First-principles data

Crystal	Symmetry	Case	Method	Remark	Result	measured
calcium titanium tin oxide (Ca2TiSnO6)	P4/mmm, #123	-	SevenNet-0 (machine-learned potential)	-	K0 162 GPa	-
MgZnSe2	P3m1	-	GGA-PBEsol	-	average volume per atom 24.3 A^3/atom	-
indium ruthenium iron oxide (In2RuFeO6)	R3, #146	on the lattice of Bi2RuFeO6	GGA-PBEsol	doubtful: the average over energy may be far from the value at the Fermi level itself, and can even change the other way	density of states within about 0.2 eV of the Fermi energy 0.654 states/eV per atom; DOS spin polarization near EF 13.48 %	-
rhombohedral BiI3	R-3	-	PBE+D3(BJ)	-	lowest zone-centre optic mode frequency (negative when imaginary) 34.23 1/cm; relative permittivity εr (electronic contribution, averaged over directions) 6.812; mean long-wavelength refractive index 2.610; birefringence Δn (ne − no) -0.256	electronic permittivity = 6.4 (along c), refractive index = 3.13 (single crystal, at 1000 nm), size of the birefringence = 0.22 (single crystal, at 1200 nm, 295 K, uniaxial negative)
manganese iron zinc carbide (Mn2FeZnC)	P4/mmm, #123	-0.8% uniaxial strain along [001]	GGA-PBE	-	average volume per atom 11.3 A^3/atom	-
cadmium mercury oxide (CdHgO2)	P4/mmm, #123	+1.5% biaxial strain in the (001) plane	GGA-PBE	-	average volume per atom 14.5 A^3/atom	unstrained CdHgO2 (C2/m): volume = 15.04 Å³/atom (diffraction)
rock salt lutetium monosulfide	Fm-3m, #225	-	SevenNet-l3i5 (machine-learned potential)	-	K0 99 GPa	-
anatase TiO2	I41/amd	+3% biaxial strain in the (001) plane	Buckingham (force field)	-	lowest zone-centre optic mode frequency (negative when imaginary) 227.4 1/cm	-
hafnium molybdenum nitride (HfMoN2)	P-6m2, #187	+2% biaxial strain in the (0001) plane, other dimensions held	GGA-PBEsol	-	lowest zone-centre optic mode frequency (negative when imaginary) 60.83 1/cm	-
nickel (Ni)	-	-	GGA-PBEsol	-	magnetization M 0.62 μB per atom	saturation moment per atom = 0.61 μB (fcc, 298 K)
Cu2Ni3Sn2 intermetallic	Cm, #8	-	DFT-LDA	-	calculated energy band gap 0.00 eV	-
indium gallium selenide (InGaSe2)	P-6m2, #187	-	GW (G₀W₀@PBE)	-	calculated energy band gap 1.13 eV	-
indium nitride (InN)	-	-	AM05	-	average volume per atom 15.9 A^3/atom	volume = 15.39 Å³/atom (diffraction)
magnesium nickel oxide (Mg3NiO4)	Pm-3m, #221	-	GGA-PBEsol	not the ground state	K0 178 GPa	-
CsCl-type FeV	-	-	GGA-PBEsol	-	density of states within about 0.2 eV of the Fermi energy 1.335 states/eV per atom; ⟨vF⟩ 2.818 10⁵ m/s; DOS spin polarization near EF 62.36 %; Hill-averaged shear modulus GH 61.73 GPa; polycrystalline Young's modulus (Hill) 170.3 GPa; second-order elastic constant C11 296.3 GPa	shear modulus = 65.6 GPa (ultrasonic pulse-echo)
lithium zinc gallium antimonide (Li2Zn2GaSb)	R3m, #160	-	vdW-DF	-	average volume per atom 20.9 A^3/atom	-